Computed values

[HSE06+D3(BJ)] ZrSe3 (Cmcm): calculated smallest direct gap = 1.293 eV
[DFT-HSE06] zinc telluride (ZnTe) (F-43m, #216), strained +1.2% in shear between [110] and [001]: calculated smallest direct gap = 2.114 eV, hole mass (harmonic mean over directions) = 0.232 m_e, energy relative to the unstrained cell = 0.421 meV/atom, shear stress = 0.384 GPa [experiment: unstrained ZnTe (F-43m): band gap 2.39 eV (2 K); unstrained ZnTe (zinc blende, F-43m): hole mass 0.6 m_e (single value)]
[HLE17] CdHg3S2Se2 (Cmm2, #35), fixed Hg3PbS2Se2 cell: calculated smallest direct gap = 0.681 eV
[HSE06+D3(BJ)] Te4As3PO2 (Cm): calculated smallest direct gap = 0.813 eV, hole mass (harmonic mean over directions) = 0.430 m_e
[WC] ScCa2O3F (P4/nmm, #129): calculated smallest direct gap = 3.899 eV
[r²SCANh] ordered GaAs0.4Sb0.6 (I-4m2, #119), ε = +2.4% along [110], all other strain components zero: calculated smallest direct gap = 0.584 eV
[evGW@r²SCAN] Na2LaSbTe3S (Pm): calculated smallest direct gap = 2.453 eV
[optB86b-vdW] C9H4BrN3S2 (P21/c, #14): calculated smallest direct gap = 1.798 eV
[DFT-HSE06] Ga2Sc3Na3N6 (P-6, #174), +0.8% equibiaxial strain in (0001): calculated smallest direct gap = 1.043 eV
[DD-RSH-CAM] r-boron nitride (R3m, #160), strained +3% in shear between [1-100] and [11-20]: calculated smallest direct gap = 7.498 eV [experiment: BN (hexagonal (h-BN), P63/mmc): smallest direct gap 6.4 eV (film, 300 K, photocurrent spectroscopy)]
[DFT (LDA)] C5FeS5 (C2/c, #15), under 4 GPa: calculated smallest direct gap = 1.558 eV
[DFT-r2SCAN] MgHfN2 (P3m1), -0.5% biaxial strain in the (11-20) plane: calculated smallest direct gap = 3.696 eV
[OFR2] RhPbRbF6 (F-43m, #216), under 6 GPa: calculated smallest direct gap = 2.164 eV
[PBE0] KAg3CdC6N6 (P312), +1.5% biaxial strain in the (0001) plane: calculated smallest direct gap = 4.386 eV
[HSE06+D3] ScSiS3 (R-3, #148): calculated smallest direct gap = 2.188 eV
[optB86b-vdW] zinc metavanadate (ZnV2O6) (C2, #5), ε = -3% along [100], all other strain components zero: calculated smallest direct gap = 2.594 eV [experiment: unstrained ZnV2O6 (C2/m): smallest direct gap 2.6 eV (powder, diffuse reflectance)]
[DFT-HSE06] Au5K7Sb4O16 (P2, #3): calculated smallest direct gap = 2.424 eV, hole mass (harmonic mean over directions) = 2.087 m_e
[DFT-HSE06] GeTi2C2Sn (I-4m2) (remark: doubtful): calculated smallest direct gap = 0.355 eV
[SOGGA] Hg2Cs2Br2I3Cl (Pm, #6), +0.8% axial strain in the [001] direction: calculated smallest direct gap = 2.200 eV
[DFT-HSE06] Hg2Cu2Ca3P4 (P-3m1, #164): calculated smallest direct gap = 0.940 eV
[r²SCANh] AlInZn3Te6 (R3, #146): calculated smallest direct gap = 2.069 eV
[GW (G₀W₀@PBE)] Al5InP2As4 (P3m1), -1% uniaxial strain along [1-100]: calculated smallest direct gap = 2.002 eV
[DFT-HSE06] AuK2I3Br2 (P-1, #2): calculated smallest direct gap = 0.708 eV
[DFT-PBEsol] Ba2In2O5 (C2/m): calculated smallest direct gap = 1.726 eV [experiment: Ba2In2O5 (Ima2): optical gap 2.94 eV (at an unstated temperature, by diffuse reflectance spectroscopy, on a polycrystal)]